First-principles data

formula, space group, functional, calculated bandgap energy [eV], experiment
YVNi2Sn2, R3m, HSE, 0.61, -
ZrSn2O6, P-31m, HSE, 5.02, -
ordered Ba0.25Sr0.75TiO3, P4/mmm, r2SCANh, 3.07, "Ba0.25Sr0.75TiO3 (alloy, Pm-3m): band gap = 3.4 eV (film, UV-vis spectrophotometry)"
In5As3S3, Pmm2, evGW0, 1.23, -
GdRhIn2, Cmcm, r²SCAN, 0.00, -
zinc-blende cadmium(II) telluride, -, HSE06+D3, 1.69, band gap = 1.45 eV (cubic)
Ag2HgSe2, C2/m, r2SCAN+rVV10, 0.64, -
BaY2O4, Pnma, evGW0, 5.72, -
ordered GeTe0.8Se0.2, I4/mmm, HSE, 0.34, -
Cu2SiTe3, Cc, HSE, 0.87, -
HfNiBe4, P-6m2, r²SCAN, 0.00, -
cementite (triiron carbide), Pnma, r²SCAN, 0.00, "band gap = 0 eV (a metal, no gap)"
RbLaSe4, P4/nbm, HSE, 1.63, -
MgAl2GeN4, I-42m, r2SCAN+rVV10, 3.95, -
Bi2MoO6, Cmce, HSE06 with spin-orbit coupling, 1.02, "Bi2MoO6 (aurivillius, Pca21): band gap = 2.7 eV"
Sc2GeO5, C2/c, HSE, 6.18, -
TiV3Ga2C2, P3m1, r²SCAN, 0.00, -
Mg2BiN, Pnma, HSE, 0.00, -
Pb3Zn3WO6(PO4)2, P321, r2SCANh, 4.40, -
La2ZnFeO6, C2/m, r²SCAN, 0.59, -
BaIrSi, P4/nmm, optB86b-vdW, 0.00, -
MgInGaTe4, I-4, HSE, 2.13, -
Mg2SeS, R-3m, HSE, 2.89, -
Na2HgGeTe4, I-42m, HSE, 0.59, -
GdGaCl, P-3m1, HSE, 0.08, -
zirconium sulfocarbide MAX phase, -, GGA-PBEsol, 0.00, "band gap = 0 eV (211 MAX phase, hexagonal, metallic, no gap)"
Ge5Te6, C2/c, HSE, 0.50, -
TaW3, Fm-3m, revTPSS, 0.00, -
YTa3O9, P2_1/m, G0W0 with spin-orbit coupling, 4.34, -
LaYV2O8, I-4m2, HSE, 4.64, -
Cd2Zn2SeS3, C2, HSE, 2.41, -
Na2In2GeSe6, Cc, HSE, 2.39, "band gap = 2.47 eV (powder, UV-vis-NIR diffuse reflectance)"